{"formula": "alpha-cesium fluorosulfite", "case": "-1% (001) biaxial strain", "xc": "PBE0@PBE", "calculated smallest direct gap [eV]": 7.080}
{"formula": "tin selenide", "case": "two-dimensional (2D) nanosheet, keeping the GeSe lattice", "xc": "HSE03", "calculated smallest direct gap [eV]": 1.559}
{"formula": "4H-silicon carbide", "sg": "P6₃mc, no. 186", "xc": "HSE06+D3(BJ)", "calculated smallest direct gap [eV]": 4.422, "experiment": "SiC (cubic, F-43m): smallest direct gap = 6.0 eV (300 K)"}
{"formula": "Ga₄TeSeS₂", "sg": "P3m1, no. 156", "case": "-0.8% (0001) biaxial strain", "xc": "HSE06@PBE", "calculated smallest direct gap [eV]": 1.042}
{"formula": "ordered In₀.₇₅Ga₀.₂₅P", "sg": "P4̄3m, no. 215", "xc": "PBEsol+D3(BJ)", "calculated smallest direct gap [eV]": 0.983, "experiment": "In0.75Ga0.25P (P63mc): band gap = 1.6 eV (nanostructure, 10 K, photoluminescence assigned to band-to-band emission)"}
{"formula": "Hf2ZrS6", "sg": "P-3m1", "xc": "LDA (VWN)", "calculated smallest direct gap [eV]": 1.312}
{"formula": "NaLiNb₂O₆", "sg": "R3, no. 146", "case": "+3% biaxial strain parallel to (112̄0), zero out-of-plane strain", "xc": "HSE06@PBE", "calculated smallest direct gap [eV]": 5.922}
{"formula": "GeBiSbTe₄", "sg": "R3̄m, no. 166", "case": "uniaxial ε_[11̄00] = +2%, ε_⊥ = 0", "xc": "DFT-LDA", "calculated smallest direct gap [eV]": 0.329, "experiment": "unstrained GeBiSbTe4 (trigonal, R-3m): band gap = 0.2 eV"}
{"formula": "InGa5N6", "sg": "Cm", "case": "+1.5% biaxial strain in the (001) plane", "xc": "HSE06@PBE", "calculated smallest direct gap [eV]": 2.380}
{"formula": "BaTiO3", "sg": "Amm2", "xc": "HSE06 hybrid DFT", "calculated smallest direct gap [eV]": 4.328, "experiment": "BaTiO3 (tetragonal, P4mm): smallest direct gap = 3.05 eV (single crystal, 298 K, from k^2 extrapolation, optical absorption edge)"}
{"formula": "SnPtS₂Se₂", "case": "two-dimensional (2D) nanosheet", "xc": "GLLB-SC", "calculated smallest direct gap [eV]": 1.994}
{"formula": "ScGe₂SbS₅", "case": "two-dimensional (2D) nanosheet, +1.5% equibiaxial in-plane strain", "xc": "PW91", "calculated smallest direct gap [eV]": 0.879}
{"formula": "CuBiNF", "sg": "P3m1, no. 156", "xc": "PW91", "calculated smallest direct gap [eV]": 0.769}
{"formula": "Pb2SSe", "case": "sheet, -1% uniaxial strain in its plane, at right angles to a shortest lattice vector", "xc": "HSE06@PBE", "calculated smallest direct gap [eV]": 1.823}
{"formula": "rock salt zinc oxide", "case": "+2% biaxial strain parallel to (111), zero out-of-plane strain", "xc": "GGA-PBE", "calculated smallest direct gap [eV]": 1.520, "experiment": "unstrained ZnO (wurtzite, P63mc): band gap = 3.2 eV"}
{"formula": "ordered AlP₀.₆₂₅As₀.₃₇₅", "sg": "Pm, no. 6", "xc": "HSE06@PBE", "calculated smallest direct gap [eV]": 2.455}
{"formula": "Cs2SnBr2I4", "sg": "Imm2", "xc": "HSE06@PBE", "calculated smallest direct gap [eV]": 1.248, "experiment": "Cs2SnBr2I4 (alloy, Fm-3m): optical gap = 1.4 eV (film, UV-vis-NIR absorption edge)"}
{"formula": "TaSbO₅", "sg": "I4mm, no. 107", "xc": "optB88-vdW", "calculated smallest direct gap [eV]": 1.403}
{"formula": "HfPtS₄", "sg": "P2/m, no. 10", "case": "+1.5% biaxial strain parallel to (100), zero out-of-plane strain", "xc": "PBE+D3(BJ)", "calculated smallest direct gap [eV]": 0.962}
{"formula": "CdZnTe2", "sg": "P3m1", "xc": "GGA-PBE", "calculated smallest direct gap [eV]": 0.610}
{"formula": "SnGe₂N₄", "sg": "Imma, no. 74", "case": "+0.75% (001) biaxial strain", "xc": "HSE06@PBE", "calculated smallest direct gap [eV]": 1.406}
{"formula": "InScO₃", "sg": "P6₃/mmc, no. 194", "case": "+1% (0001) biaxial strain", "xc": "GGA-PBE", "calculated smallest direct gap [eV]": 2.312}
{"formula": "Rb₂BiNbO₆", "sg": "Fm3̄m, no. 225", "xc": "HSE06 hybrid DFT", "calculated smallest direct gap [eV]": 1.471}
{"formula": "ordered Ge₀.₂₅Si₀.₇₅", "sg": "Cm, no. 8", "case": "+1.5% [100] uniaxial strain", "xc": "HSE06@PBE", "calculated smallest direct gap [eV]": 1.286}
{"formula": "K₅NaS₃", "sg": "P6̄2m, no. 189", "case": "keeping the K₅NaSe₃ lattice", "xc": "PBE+SOC", "calculated smallest direct gap [eV]": 1.220}
{"formula": "TiSnS₄", "sg": "Pc, no. 7", "case": "+2.4% (001) biaxial strain", "xc": "HSE06 hybrid DFT", "remark": "doubtful: the k-points may have missed a band edge, or a crossing of bands", "calculated smallest direct gap [eV]": 1.075}
{"formula": "α-silicon nitride", "xc": "HSE06@PBE", "calculated smallest direct gap [eV]": 6.195, "experiment": "optical gap = 5.6 eV (powder, diffuse reflectance edge)"}
{"formula": "seifertite (silica)", "sg": "Pbcn, no. 60", "xc": "r²SCAN0", "calculated smallest direct gap [eV]": 8.688, "experiment": "SiO2 (P42/mnm): optical gap = 8.75 eV (single crystal, 290 K, optical absorption threshold)"}
{"formula": "Ca2InSbO6", "sg": "P4/mmm", "xc": "GGA-PBEsol", "calculated smallest direct gap [eV]": 2.176, "experiment": "Ca2InSbO6 (P21/c): band gap = 4.5 eV (powder, diffuse reflectance)"}
{"formula": "LaYbAl2O6", "sg": "P-3m1", "xc": "HSE06 hybrid DFT", "remark": "4f levels left out", "calculated smallest direct gap [eV]": 5.481}
{"formula": "In₅GaAs₆", "sg": "P4̄m2, no. 115", "case": "keeping the In₅GaSb₆ lattice", "xc": "PBE0", "remark": "doubtful: the run may have ended in a false, metastable or unconverged electronic or spin state", "calculated smallest direct gap [eV]": 0.545}
{"formula": "ordered Ga₀.₇₅Al₀.₂₅P", "sg": "P3m1, no. 156", "xc": "GW (G0W0@PBE)", "calculated smallest direct gap [eV]": 2.171}